DFT results

r2SCAN+SOC run on Al2PtMo5 (P-4m2) finished: volume = 15.2 Å³ per atom
BEEF-vdW run on SbNO (Cc), +1% equibiaxial strain in (001) finished: volume = 21.0 Å³ per atom
Stillinger-Weber (force field) run on Hg4STe3 (R3m) finished: volume = 31.3 Å³ per atom
HSE06 hybrid DFT run on Li3RbCsI5 (Cm) finished: volume = 38.6 Å³ per atom
r2SCAN+D3(BJ) run on BiCsFr2H2F4 (I4/mmm) finished: volume = 25.4 Å³ per atom
TM run on Al2GaScN4 (Cmmm), +0.75% uniaxial strain parallel to [100] finished: volume = 9.5 Å³ per atom
r2SCAN+rVV10 run on 2H-WSe2 (P63/mmc) finished: volume = 20.7 Å³ per atom; vs measured: volume 20.15 Å³/atom (diffraction)
r2SCAN meta-GGA run on Al3PTe2 (I4/mmm) finished: volume = 23.4 Å³ per atom
r2SCAN meta-GGA run on WNbTaC3 (Fmm2) finished: volume = 10.9 Å³ per atom
BEEF-vdW run on Ga3BP4 (R3m), -2% uniaxial strain parallel to [0001] finished: volume = 18.4 Å³ per atom
MACE-MPA-0+D3(BJ) (machine-learned potential) run on CuNbO3 (C2/m) finished: volume = 13.8 Å³ per atom; vs measured: volume 13.54 Å³/atom (diffraction)
r2SCAN meta-GGA run on PbGe2S2Se (Cmc21) finished: volume = 26.7 Å³ per atom